## Sc3Rh4Cu (space group R-3m), (10-10) surface, 3.8 Å film
PBEsol results
density of electronic states g(E) within roughly 0.2 eV on either side of the Fermi level: 0.653 states/eV per atom

## HfNbCoSi$_{2}$ (space group C2/m, no. 12), zinc dopant on a silicon site (Zn$_\text{Si}$) (next to 3 Co, 4 Hf, 1 Nb and 1 Si), substitution level 1/12
HSE06 results
density of electronic states g(E) within roughly 0.4 eV on either side of the Fermi level: 0.396 states/eV per atom

## orthorhombic MgGeN$_{2}$, beryllium dopant on a germanium site (Be$_\text{Ge}$), substitution level 1/8
mBEEF results
net spin magnetic moment per cell: 2 μ_B
max. atomic spin moment m$_{s}$: 0.353 μ_B

## BaAuGe (space group P6$_{3}$/mmc, no. 194), neutral gold antisite on the germanium site (Au$_\text{Ge}$), 24-atom supercell, referenced to the pure elements
r²SCAN results
remark: doubtful
energy of formation: -0.2 eV

## TiPtGa (space group P6$_{3}$/mmc, no. 194), zirconium dopant on a titanium site (Zr$_\text{Ti}$), substitution level 1/12
PET-MAD-S 1.6 (machine-learned potential) results
energy of substitution: -0.2 eV

## BaIrIn$_{2}$ (space group R3m, no. 160), zinc dopant on an indium site (Zn$_\text{In}$) (site 2 of 2), substitution level 1/16
r²SCAN results
cell length a: 4.684 angstrom
unit cell dimension c: 17.86 angstrom
average bond length at the dopant site (6 nearest neighbors): 2.773 angstrom
lattice volume change on a per-atom basis: -0.909 %

## MgPt$_{6}$Pd (space group Fm$\bar{3}$m, no. 225)
rev-vdW-DF2 results
density of electronic states g(E) within roughly 0.4 eV on either side of the Fermi level: 0.988 states/eV per atom

## LaNbO$_{4}$ (space group Cmc2$_{1}$, no. 36), (110) surface, 7.6 Å thick film
HSEsol results
remark: doubtful: it includes the strain energy of another functional's geometry
specific surface energy: 1.0 J m-2

## A15 Ti3Ir (space group Pm-3n), Sc substituting for Ti, 1 in 24
r²SCAN results
cell length a: 5.015 angstrom
average bond length at the dopant site (14 nearest neighbors): 2.952 angstrom
lattice volume change on a per-atom basis: 0.954 %

## NbPdSi (space group Pnma, no. 62), (010) surface, 7.5 Å thick film
r²SCAN results
average distance from each atom to its closest neighbor: 2.474 angstrom
film thickness measured between the outermost atomic centers: 5.781 angstrom
smallest interatomic separation: 2.373 angstrom

## SnZnCrSe$_{4}$ (space group Imma, no. 74), germanium dopant on a tin site (Ge$_\text{Sn}$), substitution level 1/4
HSE03 results
net spin magnetic moment per cell: 11.52 μ_B
max. atomic spin moment m$_{s}$: 3.240 μ_B

## ordered Sc$_{2}$S$_{0.5}$Te$_{2.5}$ (space group C2/m, no. 12), (100) surface, 8.4 Å thick film
LDA results
electron work function: 5.0 eV

## TiAl$_{5}$ (space group C2/m, no. 12), indium dopant on an aluminum site (In$_\text{Al}$) (site 1 of 3), substitution level 1/30
r²SCAN results
cell length a: 5.041 angstrom
b lattice parameter: 8.539 angstrom
unit cell dimension c: 4.855 angstrom
average bond length at the dopant site (12 nearest neighbors): 2.899 angstrom
lattice volume change on a per-atom basis: 1.424 %

## Ag$_{3}$Cu$_{2}$ (space group R$\bar{3}$m, no. 166)
PBEsol results
bulk modulus B: 132 GPa

## HoPtSb (space group F$\bar{4}$3m, no. 216), neutral antimony vacancy (V$_\text{Sb}$), simulation box of 24 atoms
HSE06 results
density of electronic states g(E) within roughly 0.4 eV on either side of the Fermi level: 0.439 states/eV per atom
spin polarization P close to the Fermi level: -73.85 %
net spin magnetic moment per cell: 31 μ_B
max. atomic spin moment m$_{s}$: 4.027 μ_B

## Ta3W3S6SbTe5 (space group Cm), far pair
r2SCAN+rVV10+SOC results
density of electronic states g(E) within roughly 0.4 eV on either side of the Fermi level: 0.447 states/eV per atom

## CdSnSb$_{2}$, slab model of the (110) surface, ca. 14 Å thick
HSEsol results
computed E$_{gap}$: 0.6 eV

## RuO$_{2}$ (space group C2/m, no. 12)
r²SCAN results
computed E$_{gap}$: 0.0 eV
experiment: RuO2 (P42/mnm): band gap 0 eV (a metal, no gap)

## Pd$_{9}$CuIn$_{2}$ (space group P4/mmm, no. 123), neutral indium vacancy (V$_\text{In}$), 24-atom supercell, referenced to the pure elements
r²SCAN results
energy of formation: 3.3 eV

## Ti$_{2}$ZrMoTe$_{8}$ (space group P2/m, no. 10), 2D slab, layer count 1
r²SCAN results
remark: not the ground state; doubtful
spin polarization P close to the Fermi level: 37.17 %

## Pt$_{3}$Cu$_{4}$ (space group I4/mmm, no. 139), (100) surface, 6.8 Å thick film
HISS results
electron work function: 4.6 eV

## BaGeAs$_{2}$O$_{8}$ (space group C2/m, no. 12)
r²SCAN results
computed widest band gap in the vicinity of the Fermi level: 3.855 eV
computed electronic gap between occupied and empty levels: 3.855 eV

## USeO$_{5}$ (space group P2$_{1}$/m, no. 11), 2D slab, layer count 1
rVV10 results
IP: 7.4 eV

## KAt (space group Fm$\bar{3}$m, no. 225), (110) surface, 12.7 Å thick film
PBEsol results
IP: 5.1 eV

## Y$_{3}$WO$_{7}$ (space group C222$_{1}$, no. 20), neutral yttrium antisite on the tungsten site (Y$_\text{W}$), 44-atom supercell, referenced to the pure elements
WC results
remark: doubtful: it includes the strain energy of another functional's geometry
energy of formation: -5.2 eV

## Rh4Pt5 (space group I4/mmm)
LDA results
density of electronic states g(E) within roughly 0.4 eV on either side of the Fermi level: 1.558 states/eV per atom

## U2FeS5 (space group C2/c), As substituting for S (3-fold site), 1 in 20
LDA results
remark: doubtful: it includes the strain energy of another functional's geometry
energy of substitution: 1.6 eV

## Co$_{5}$Pd (space group P4/mmm, no. 123)
PBEsol results
bulk modulus B: 231 GPa

## tetragonal K2RbH2F(001) surface (space group I4/mmm), film 8.4 angstroms in thickness
LDA results
remark: doubtful: it includes the strain energy of another functional's geometry
specific surface energy: 0.2 J m-2

## α-V2O5 (space group Pmmn), Mg substituting for V, 25% Mg
DSH results
remark: doubtful: the cells may differ in a second way, such as a distortion that only some of them made, so their differences needn't come from the stated change
computed widest band gap in the vicinity of the Fermi level: 3.482 eV
computed electronic gap between occupied and empty levels: 3.482 eV
net spin magnetic moment per cell: 1 μ_B
max. atomic spin moment m$_{s}$: 0.442 μ_B
experiment: undoped V2O5 (Pmmn): band gap 2.2 eV (indirect)

## RbGeF$_{2}$Cl (space group P2$_{1}$/m, no. 11)
r2SCAN-L results
average electron effective mass: 1.11 m_e

## Sb2AsS2 (space group C2/m), Pd substituting for S (3-fold site), 1 in 12
r2SCANh+SOC results
computed widest band gap in the vicinity of the Fermi level: 0.639 eV
computed electronic gap between occupied and empty levels: 0.639 eV